Calculated properties

We ran r2SCAN+U on VO(PO4) [P4/nmm] and found that its volume is 11.8 Å³/atom. Measurements on VO(PO4) (Pnma) find a volume of 11.87 Å³/atom (diffraction).
We ran r²SCAN on Ba5Ta4O15 [P-3m1] and found that its volume is 14.4 Å³/atom. Experiment gives it a volume of 14.29 Å³/atom (298 K, diffraction).
When ZrSe2S [#11] is calculated with r2SCAN+rVV10, the volume is 22.7 Å³/atom.
We ran r2SCAN+U on K2AgCoF6 [Fm-3m] and found that its volume is 15.3 Å³/atom.
When Mn2Mg3LiTe6 [#1] is calculated with r²SCAN, the volume is 32.5 Å³/atom.
We ran r²SCAN on PbSiO3 [Pm-3m] and found that its volume is 10.2 Å³/atom. Experimentally, PbSiO3 (P2/c) has a volume of 14.79 Å³/atom (diffraction).
We ran HSEsol on vacancy-ordered double perovskite PtRb2Cl6 [#225] and found that its volume is 27.1 Å³/atom. Experimentally, it has a volume of 26.81 Å³/atom (diffraction).
When V3Ba2Cs2F12 [#164] is calculated with r2SCAN+U, the volume is 15.8 Å³/atom.
We ran r2SCAN+rVV10 on MgCaO2 [#166] and found that its volume is 11.4 Å³/atom.
When Sr2OI2 [#72] is calculated with r²SCAN, the volume is 32.2 Å³/atom. Measurements on it find a volume of 31.09 Å³/atom (173 K, diffraction).
When SrBrCl [#62] is calculated with PBE, the volume is 28.3 Å³/atom.
When Rh10Mg2H3 [#164] is calculated with r²SCAN, the volume is 11.7 Å³/atom.